Pb6Sc7Hf8N12 in P-31m was studied in DFT-r2SCAN, where its theoretical band gap equals 0.00 eV.
Sr5Ir4As4Br2F4 in P4/nmm was studied in r²SCAN+rVV10, where its total magnetic moment per atom equals 0.00 μB per atom.
TaNi in P4/nmm was studied in DFT-r2SCAN, where its compression modulus equals 228 GPa.
Fe3PdAl4 in P4/mmm was studied in DFT-r2SCAN, where its atomic volume equals 13.0 Å³ per atom.
Y2TeSe in R-3m was studied in r²SCAN+rVV10, where its total magnetic moment per atom equals 0.00 μB per atom.
Within r²SCANh, SrAgAs in P63/mmc is found to have an atomic volume of 24.8 Å³ per atom. In the lab, it shows a volume of 24.55 Å³/atom (diffraction).
Within DFT-r2SCAN, MgSiN in P-3m1 is found to have a theoretical band gap of 0.00 eV.
NaLiSiB3 in P-3m1 was studied in r²SCAN+rVV10, where its total magnetic moment per atom equals 0.00 μB per atom.
Within DFT-r2SCAN, LiNiCuZnSb2 in I212121 is found to have a theoretical band gap of 0.00 eV.
Within DFT-r2SCAN, the (01-12) surface of W2Pt2C in P-3m1 is found to have a work function Φ of 4.74 eV.
Within r²SCAN+rVV10, TlTa7Mo2N10 in P-6m2 is found to have a total magnetic moment per atom of 0.00 μB per atom.
Within DFT-r2SCAN, the Hf2OsTl(0 0 1) surface in P4/mmm is found to have an E_surf of 1.37 J/m2.